{"compound": "hexagonal cadmium telluride", "method": "mBJ", "calculated band gap [eV]": 1.8, "experiment": "CdTe (P63mc): band gap 1.47 eV (film, UV-Vis absorption)"}